GGA-PBE run on NiPt2Fe (space group No. 123), uniaxial strain ε = +1.2% along [001] finished: magnetic moment = 1.07 μB/atom
PET-OMat-S (machine-learned potential) run on VLi2Te2 (space group No. 115) finished: volume = 26.7 Å³/atom
CHGNet 0.3.0 (machine-learned potential) run on TcN (technetium mononitride) (space group No. 194), biaxially strained by -1.2% in the (0001) plane finished: energy relative to the unstrained cell = 1.676 meV/atom, mean in-plane stress, positive in tension = -2.418 GPa
vdW-DF-cx run on GaPt2Sb (space group No. 31) finished: density of states within about 0.2 eV of the Fermi level = 0.255 states/eV per atom
GGA-PBEsol run on Al2AgNi2 (space group No. 166) (remark: doubtful) finished: lattice constant c = 30.59 Å
PBEsol+SOC run on ZrSiGe2 (space group No. 160) finished: mean Fermi velocity = 2.035 10⁵ m/s
GGA-PBEsol run on ZnPtLa2Ge2 (space group No. 187), fixed La2PtCdGe2 cell finished: computed band gap = 0.00 eV
PET-MAD-S 1.6 (machine-learned potential) run on ordered Sn0.25Ge0.125Si0.625 (space group No. 8) finished: lowest optical phonon at the zone centre (negative if imaginary) = 76.52 cm⁻¹
GGA-PBE run on Al11W2Ti3 (space group No. 99), uniaxial strain ε = -0.8% along [110] finished: computed band gap = 0.00 eV
EAM (force field) run on hunchunite (PbAu2) finished: volume = 21.1 Å³/atom [experimental value: volume = 20.75 Å³/atom (diffraction)]
GGA-PBEsol run on Li3FeN2 (space group Ibam), -1.2% uniaxial strain along [010] finished: density of states within about 0.4 eV of the Fermi level = 0.382 states/eV per atom, spin polarisation near the Fermi level = -28.76 %, largest spin moment on one atom = 0.531 μB, energy relative to the unstrained cell = 1.164 meV/atom, uniaxial stress, positive in tension = -2.971 GPa
SevenNet-0 (machine-learned potential) run on ZnMg2Ge (space group No. 63) (remark: doubtful: it relaxed to a cell whose proportions differ from the given one's by over 8%) finished: volume = 18.9 Å³/atom
LAK run on SnAgAu2 (space group No. 187), biaxially strained by +2% in the (0001) plane finished: density of states within about 0.2 eV of the Fermi level = 0.438 states/eV per atom
DFT-LDA run on Al3PAs2 (space group No. 156) finished: formation energy = -0.51 eV/atom
GGA-PBEsol run on Ru3Ga4 (space group C2/m), -0.5% biaxial strain in the (100) plane finished: longest distance from Ga to its first shell of neighbours = 2.915 Å, strain normal to the (100) plane = 0.729 %
GGA-PBE run on GaP (gallium phosphide) (space group No. 166), -2.4% (10-10) biaxial strain, out-of-plane dimension fixed (remark: doubtful) finished: mean electronic relative permittivity = 12.17, long-wavelength refractive index (mean over directions) = 3.489 [experimental value: unstrained GaP (cubic, F-43m): electronic permittivity = 9.1; unstrained GaP (zincblende, F-43m): refractive index = 3.32 (at 299792 nm, at 1 THz)]
HSE06@PBE run on KH3F4 (space group No. 167), uniaxial strain ε = +3% along [1-100] finished: computed band gap = 9.57 eV
SevenNet-l3i5 (machine-learned potential) run on SiPb (space group No. 194) finished: volume = 27.1 Å³/atom
DFT-LDA run on Ba2TiTaO6 (space group P4/mmm) (remark: doubtful: it includes the strain energy of another functional's geometry) finished: formation energy = -3.42 eV/atom
GGA-PBEsol run on WReS4 (space group P-6m2) finished: magnetic moment = 0.00 μB/atom
HSE06@PBE run on Bi2LiKO6 (space group No. 146), fixed KLiNb2O6 cell finished: computed smallest direct gap = 1.363 eV
GGA-PBE run on VSe (vanadium monoselenide) (space group No. 225), rock-salt (B1) input geometry (remark: not the ground state) finished: density of states within about 0.2 eV of the Fermi level = 1.341 states/eV per atom, mean Fermi velocity = 1.980 10⁵ m/s, spin polarisation near the Fermi level = 83.52 %, largest spin moment on one atom = 2.332 μB
GGA-PBEsol run on double perovskite MoNiBa2O6 (space group No. 225) finished: largest spin moment on one atom = 1.564 μB [experimental value: ordered moment = 2.04 μB (for Ni, by neutron diffraction, on a powder)]
rev-vdW-DF2 run on WHfSe2Te2 (space group P-6m2), on the lattice of WMoSe2Te2 finished: density of states within about 0.2 eV of the Fermi level = 0.688 states/eV per atom